DFT results

PBEsol predicts that Hg2Sb2Zn in P3m1, no. 156 (-1% biaxial strain in the (0001) plane) has a density of states within about 0.2 eV of the Fermi level of 0.408 states/eV per atom, an energy relative to the unstrained cell of 1.461 meV/atom and a mean in-plane stress, positive in tension of -0.810 GPa.

r2SCAN predicts that L12-ordered CoNi3 (remark: doubtful: the run may have ended in a false, metastable or unconverged electronic or spin state) has a density of states within about 0.2 eV of the Fermi level of 1.240 states/eV per atom, a mean Fermi velocity of 2.690 10⁵ m/s and a largest spin moment on one atom of 2.085 μB. In experiments on CoNi3 (alloy, Fm-3m), the ordered moment is 1.9 μB (for Co, neutron diffuse scattering).

PBEsol gives BiGa2Mg5 in I4/mmm, no. 139 (-0.8% biaxial strain in the (001) plane) a density of states within about 0.2 eV of the Fermi level of 0.417 states/eV per atom, an energy relative to the unstrained cell of 0.591 meV/atom and a mean in-plane stress, positive in tension of -0.622 GPa.

optB86b-vdW predicts that Co3Al3Si in R-3m has a density of states within about 0.2 eV of the Fermi level of 0.620 states/eV per atom, a spin polarisation near the Fermi level of -7.73 % and a largest spin moment on one atom of 0.250 μB.

PBEsol predicts that CuIr2Zr3 in P4/mmm, no. 123 (on the lattice of Zr3Co2Cu) has a density of states within about 0.2 eV of the Fermi level of 0.717 states/eV per atom.

LDA gives CuMo in Pmma, no. 51 a density of states within about 0.2 eV of the Fermi level of 0.712 states/eV per atom and a mean Fermi velocity of 3.885 10⁵ m/s.

PBEsol+SOC gives CoGa5Y in P4/mmm, no. 123 a density of states within about 0.2 eV of the Fermi level of 0.271 states/eV per atom.

PBEsol predicts that In4SbSe3 in I4/mmm, no. 139 (-0.5% biaxial strain in the (001) plane) has a density of states within about 0.2 eV of the Fermi level of 0.365 states/eV per atom, an energy relative to the unstrained cell of 0.494 meV/atom and a mean in-plane stress, positive in tension of -0.581 GPa.

r2SCAN-L predicts that Au5Ge in R32 has a density of states within about 0.2 eV of the Fermi level of 0.284 states/eV per atom.

r2SCAN-L predicts that ordered Hf0.5Ti2.5Sn2 in P4/m, no. 83 (-0.75% biaxial strain in the (001) plane) has a density of states within about 0.2 eV of the Fermi level of 0.894 states/eV per atom.

BLYP predicts that ordered Zr0.5Ti0.5WC2 in C2/m, no. 12 has a density of states within about 0.2 eV of the Fermi level of 0.338 states/eV per atom.

LDA predicts that Ni2PtTi in P4/mmm, no. 123 (remark: doubtful: the average over energy may be far from the value at the Fermi level itself, and can even change the other way) has a density of states within about 0.2 eV of the Fermi level of 0.359 states/eV per atom.

LDA predicts that ordered Ga0.5In1.5NSb in Pm, no. 6 has a density of states within about 0.2 eV of the Fermi level of 0.281 states/eV per atom.

rSCAN predicts that PtRh2V3 in P4/mmm, no. 123 has a density of states within about 0.2 eV of the Fermi level of 0.983 states/eV per atom.

PBEsol predicts that InNV3 in Cmcm, no. 63 has a density of states within about 0.2 eV of the Fermi level of 0.891 states/eV per atom.

HSE06 gives Sr3Ir in P6322 a density of states within about 0.2 eV of the Fermi level of 0.472 states/eV per atom, a shear modulus (Hill average) of 12.98 GPa, a Young's modulus (Hill average) of 32.54 GPa, an elastic constant C11 of 36.60 GPa, an elastic constant C12 of 13.11 GPa and an elastic constant C13 of 14.20 GPa.

MS0 gives SrAg2Al3 in P6/mmm a density of states within about 0.2 eV of the Fermi level of 0.259 states/eV per atom.

PBEsol gives ordered LaCo2In0.5Ga1.5 in P-4m2, no. 115 (+1% uniaxial strain along [001]) a density of states within about 0.2 eV of the Fermi level of 0.637 states/eV per atom, an energy relative to the unstrained cell of 0.435 meV/atom and a uniaxial stress, positive in tension of 0.944 GPa.

LDA gives HfTi3CrC5 in R3m (-2.25% biaxial strain in the (0001) plane, other dimensions held) a density of states within about 0.2 eV of the Fermi level of 0.281 states/eV per atom.

r2SCAN gives D03 triiron silicide (-2.4% uniaxial strain along [001]) a density of states within about 0.2 eV of the Fermi level of 0.652 states/eV per atom, a mean Fermi velocity of 4.451 10⁵ m/s, a spin polarisation near the Fermi level of -45.28 % and a largest spin moment on one atom of 2.705 μB. Measurements on unstrained Fe3Si (D03, Fm-3m) find an ordered moment of 2.3 μB (for Fe, B site, approximate, neutron diffraction).

r2SCAN gives AgLa2Lu in I4/mmm, no. 139 a density of states within about 0.2 eV of the Fermi level of 1.022 states/eV per atom.

PBEsol predicts that gallium in R-3m, no. 166 has a density of states within about 0.2 eV of the Fermi level of 0.423 states/eV per atom, an elastic constant C11 of 61.54 GPa, an elastic constant C12 of 60.54 GPa, an elastic constant C13 of 53.54 GPa, an elastic constant C33 of 73.11 GPa and an elastic constant C44 of -0.18 GPa.

HSE06 gives Co3Ni2PtRh2 in Cm, no. 8 a density of states within about 0.2 eV of the Fermi level of 0.387 states/eV per atom, a spin polarisation near the Fermi level of -40.54 % and a largest spin moment on one atom of 2.268 μB.

PBEsol predicts that Ca2YSe3 in P-3m1 (on the lattice of Ca2YS3) has a density of states within about 0.2 eV of the Fermi level of 0.201 states/eV per atom, a shear modulus (Hill average) of 51.95 GPa, a Young's modulus (Hill average) of 133.1 GPa, an elastic constant C11 of 168.8 GPa, an elastic constant C12 of 54.26 GPa and an elastic constant C13 of 81.46 GPa.

PBEsol predicts that Cr5Mn in Cmmm, no. 65 (on the lattice of MoCr5) has a density of states within about 0.2 eV of the Fermi level of 1.103 states/eV per atom.

HSE06 gives B2 CuPd a density of states within about 0.2 eV of the Fermi level of 0.234 states/eV per atom, a mean Fermi velocity of 8.130 10⁵ m/s, a shear modulus (Hill average) of 48.71 GPa, a Young's modulus (Hill average) of 131.8 GPa, an elastic constant C11 of 170.6 GPa and an elastic constant C12 of 138.4 GPa.

WC predicts that C3Si3Sn2 in Amm2, no. 38 has a density of states within about 0.2 eV of the Fermi level of 0.348 states/eV per atom.

r2SCAN gives CrN4RuV2 in P3m1, no. 156 (-2.4% uniaxial strain along [1-100]) a density of states within about 0.2 eV of the Fermi level of 0.579 states/eV per atom, an energy relative to the unstrained cell of 7.993 meV/atom and a uniaxial stress, positive in tension of -12.19 GPa.

PBEsol predicts that HfV2N in Cmc21 (on the lattice of HfTi2N) has a density of states within about 0.2 eV of the Fermi level of 0.957 states/eV per atom.

PBEsol+D3(BJ) gives Cu2HgSnS2Te2 in Fmm2 a density of states within about 0.2 eV of the Fermi level of 0.097 states/eV per atom.

r2SCAN gives SrTiNiAs2 in I-4m2 (on the lattice of SrVNiAs2) a density of states within about 0.2 eV of the Fermi level of 0.172 states/eV per atom.

LDA predicts that CuNb2 in P63/mmc, no. 194 (at 5 GPa) has a density of states within about 0.2 eV of the Fermi level of 0.851 states/eV per atom.